Computed values

intermetallic Zr2PdAu3Al2 [P3m1, trigonal] by r2SCAN+rVV10 -> volume 17.9 Å^3/atom
intermetallic NbMo2Ni [R-3m, rhombohedral] by r2SCAN -> volume 15.2 Å^3/atom
In3Se (indium selenide) [Imm2, orthorhombic] by HSE06 -> volume 27.4 Å^3/atom
CoSnO3 (cobalt tin oxide) [R-3, rhombohedral], -2% [0001] uniaxial strain by r2SCAN -> volume 11.3 Å^3/atom
intermetallic CdGa2 [I4/mmm, tetragonal] by PBEsol -> volume 19.0 Å^3/atom
Ca2TeCl2 [P-3m1] by LDA -> volume 26.1 Å^3/atom
21H-SiC, +1.5% equibiaxial strain in (0001) by r2SCAN+D3(BJ) -> volume 10.5 Å^3/atom [measured: unstrained SiC (51-layer polytype, R3m): volume = 10.34 Å³/atom (diffraction)]
ordered Ge2.5Si1.5C3 [Cm, monoclinic], -2% equibiaxial strain in (001) by PET-OMat-S (machine-learned potential) -> volume 12.7 Å^3/atom
ordered Hg0.8Zn0.2Se0.4Te0.6 [R3m, rhombohedral] by GAM -> volume 35.2 Å^3/atom
ordered CdSe0.25Te0.25S0.5 [Amm2, orthorhombic], -1.6% equibiaxial strain in (100) by LDA -> volume 26.9 Å^3/atom
PtTe [P63/mmc] by PBEsol -> volume 21.3 Å^3/atom [measured: volume = 19.93 Å³/atom (diffraction)]
Ga3B3As4Sb2 [P3m1, trigonal], -3.6% equibiaxial strain in (0001) by PET-MAD-S 1.6 (machine-learned potential) -> volume 18.6 Å^3/atom